Calculated properties

- Sc2LaAlO6 (R3, no. 146): MACE-MPA-0 (machine-learned potential) frequency of the lowest Γ-point optical mode (negative values denote imaginary frequencies) 79.72 cm-1
- MnFeCo2 (P4/mmm, no. 123): MEAM (force field) volume per atom 11.5 Å^3/atom
- EuZrF6 (Cmme, no. 67): PBE+U max. atomic spin moment m_s 6.740 Bohr magnetons
- Ba2ZrPbO6 (P4/mmm, no. 123), +1.5% (001) biaxial strain: PBE (remark: doubtful) E_strain 5.387 meV atom⁻¹
- Ru2RhPt (P3m1, no. 156), -2.4% uniaxial deformation along [1-100]: PBEsol volume per atom 13.7 Å^3/atom
- AuCu2Br3 (P3m1, no. 156): PBEsol E_form -0.18 eV atom⁻¹
- Cd5SSe2Te2 (R3m), -1.5% biaxial strain in the (0001) plane: PET-OMat-S (machine-learned potential) E_strain 3.188 meV atom⁻¹, average in-plane stress (σ_xx + σ_yy)/2 (tensile > 0) -1.101 GPa
- ordered CoPtGe0.5Si1.5 (Pm, no. 6): PBE density of states N(E) averaged over approximately E_F ± 0.2 eV 0.187 states/eV per atom
- ordered InGa0.5Al0.5O3 (Cm, no. 8): PBE electron band mass 0.22 m0
- calcium monosilicide (Fm-3m, no. 225): TPSS (remark: doubtful: it includes the strain energy of another functional's geometry) relative energy E_rel (reference: Cmcm structure) 729.5 meV atom⁻¹
- Bi3SbSe6, sheet: HSE03 (remark: doubtful) electron affinity 4.86 eV
- Au4PbSnP4 (Amm2, no. 38), at p = 1 GPa: PET-MAD-S 1.6 (machine-learned potential) volume per atom 20.6 Å^3/atom
- Cd3S2Se (Cm, no. 8): PW91 electron band mass 0.10 m0
- ordered Sc0.5Al0.5N (P-3m1, no. 164), +1.5% (0001) biaxial strain: PBE0 calculated band gap E_g 2.01 eV
- Cs4Au6S5 (P31m, no. 157): PBEsol volume per atom 32.2 Å^3/atom; vs experiment: volume = 32.04 Å³/atom (diffraction)
- niobium arsenide (I4_1md, no. 109): PET-OMAD-S+D3(BJ) (machine-learned potential) (remark: without LO-TO splitting) highest-frequency Γ mode without LO–TO splitting 294 cm-1; vs experiment: highest zone-centre phonon = 268.2 cm⁻¹ (non-centrosymmetric body-centred tetragonal (NbAs type), single crystal, 300 K, polarized micro-Raman)